Task: estimate the r2SCAN result for YTaNb$_3$N$_5$ [R$\bar{3}$m, no. 166].
Answer: net spin moment 0.00 μ_B/atom

Q: What does HSE06 give for RbBa$_2$ThAs$_3$ [Cc, no. 9]?
A: The calculated direct gap E$_g$^dir is 1.19 eV.

Task: estimate the r2SCAN result for Y$_2$Co$_{15}$Cu$_2$ [C2/m, no. 12].
Answer: net spin moment 1.33 μ_B/atom

Task: estimate the r2SCAN result for Ti$_4$Ni$_3$Pd [Amm2, no. 38].
Answer: ρ$_{calc}$ 7.10 g/cm³, energy relative to the most stable decomposition products 53 meV per atom, E$_{coh}$ per atom 4.99 eV per atom and density of states at the Fermi level 0.91 per eV per atom

Measurements on Ni2SiO4 (Pnma) find a density of 4.933 g/cm³ (olivine, single crystal, 298 K).
Q: What does r²SCAN+U give for alpha-Ni$_2$SiO$_4$?
A: The ρ$_{calc}$ is 4.89 g/cm³ and the energy relative to the most stable decomposition products is -7 meV per atom.

Task: estimate the r²SCAN+U result for BiNiReO$_6$ [P$\bar{1}$, no. 2].
Answer: ρ$_{calc}$ 6.62 g/cm³ and energy relative to the most stable decomposition products 61 meV per atom

Task: estimate the PBEsol+DMFT at 600 K, paramagnetic result for SrLaMnO$_4$ [I4mm, no. 107] (double counting: following, kelvin: 600).
Answer: paramagnetic bandgap E$_g$ calculated with DMFT 0.6 eV, maximum single-axis long-lived local moment of the paramagnetic phase from DMFT 3.8 μ_B and maximum DMFT instantaneous local moment √⟨m_z²⟩ 3.93 μ_B

Q: What does r2SCAN give for Cs$_2$CoH$_7$ [Imm2, no. 44]?
A: The net spin moment is 0.00 μ_B/atom.

Q: What does r2SCAN give for MnSnN$_2$ [Pna2$_1$, no. 33]?
A: The ρ$_{calc}$ is 5.96 g/cm³, the energy relative to the most stable decomposition products is 128 meV per atom and the E$_{coh}$ per atom is 4.19 eV per atom.

Task: estimate the DD-r²SCANH result for MgP$_4$ [P2$_1$/c, no. 14].
Answer: calculated VBM–CBM gap 1.83 eV

Experimentally, LiBa2InS4 (P21/c) has a band gap of 3.05 eV (diffuse reflectance).
Task: estimate the HSE06 result for LiBa$_2$InS$_4$ [I$\bar{4}$, no. 82].
Answer: calculated VBM–CBM gap 3.31 eV

Task: estimate the HSE06 result for ordered Na$_{0.5}$Li$_{0.5}$CuS [Pmc2$_1$, no. 26].
Answer: calculated VBM–CBM gap 2.18 eV

Q: What does PBE give for NaSbS$_2$ [P2$_1$/c, no. 14]?
A: The formation energy is -0.68 eV per atom.

Q: What does HSE06 give for Cr$_3$WO$_6$ [R3, no. 146]?
A: The net spin moment is 0.00 μ_B/atom.

Task: estimate the r²SCAN+U result for MnScO3 [Pnma].
Answer: formation energy -2.93 eV per atom

Task: estimate the r2SCAN result for Ni$_4$BeAl$_2$Si [P1, no. 1] (no spin).
Answer: ρ$_{calc}$ 6.15 g/cm³, E$_{coh}$ per atom 4.84 eV per atom and density of states at the Fermi level 0.246 per eV per atom

Q: What does r2SCAN give for SrBiSb [P2$_1$/m, no. 11]?
A: The ρ$_{calc}$ is 6.85 g/cm³, the energy relative to the most stable decomposition products is 36 meV per atom, the E$_{coh}$ per atom is 2.95 eV per atom and the density of states at the Fermi level is 0.13 per eV per atom.

Q: What does r²SCAN+rVV10 give for K2WBr6 [I4/m, tetragonal]?
A: The net spin moment is 0.00 μ_B/atom.

Task: estimate the HSE06 result for ScZrBr$_4$F$_2$ [Cmmm, no. 65].
Answer: calculated direct gap E$_g$^dir 1.39 eV

Task: estimate the HSE06 result for BiCdO$_3$ [P2$_1$/c, no. 14].
Answer: calculated VBM–CBM gap 1.88 eV

Task: estimate the HSE06 result for KBiO$_2$ [Fdd2, no. 43].
Answer: calculated VBM–CBM gap 3.62 eV

Task: estimate the r²SCAN+U result for Rb$_2$FeCl$_5$ [P4/mmm, no. 123].
Answer: formation energy -1.69 eV per atom

In experiments on MoN (P63mc), the volume is 10.01 Å³/atom (diffraction).
Q: What does PBEsol give for MoN [P$\bar{6}$m2, no. 187]?
A: The atomic volume is 9.9 Å³/atom.

Task: estimate the r2SCAN result for LaRe$_2$Si$_2$C [P4/mmm, no. 123] (no spin).
Answer: calculated VBM–CBM gap 0.00 eV

Q: What does r²SCAN+U+rVV10 give for MnGe$_3$O$_7$ [R$\bar{3}$, no. 148]?
A: The net spin moment is 0.00 μ_B/atom.

Q: What does r²SCAN+rVV10 give for FrCuNpTe$_3$ [P2$_1$/m, no. 11]?
A: The calculated VBM–CBM gap is 0.00 eV.

As measured, LiBr (Fm-3m) has a density of 3464 kg/m³, or 3.464 g/cm³ (298 K).
Q: What does r²SCAN+U+rVV10 give for rock-salt LiBr [Fm$\bar{3}$m, no. 225]?
A: The ρ$_{calc}$ is 3.59 g/cm³.

Task: estimate the r2SCAN result for ReP$_2$O$_7$ [Pnnm, no. 58].
Answer: ρ$_{calc}$ 4.10 g/cm³, energy relative to the most stable decomposition products 49 meV per atom and E$_{coh}$ per atom 5.45 eV per atom

Q: What does HSEsol give for Ag3Mg8Al3S14 [P21]?
A: The atomic volume is 21.9 Å³/atom.

Experiment gives VOF (rutile, P42/mnm) a density of 4.41 g/cm³ (X-ray density, X-ray cell).
Q: What does PBE give for VOF [P2$_1$/c, no. 14]?
A: The ρ$_{calc}$ is 4.32 g/cm³, the energy relative to the most stable decomposition products is 150 meV per atom, the E$_{coh}$ per atom is 5.61 eV per atom and the density of states at the Fermi level is 0.72 per eV per atom.

Task: estimate the r²SCAN+U result for Li$_3$FeNbO$_5$ [C2/c, no. 15].
Answer: atomic volume 9.3 Å³/atom

Task: estimate the r2SCAN result for GdPdP [Pnma, no. 62].
Answer: net spin moment 2.34 μ_B/atom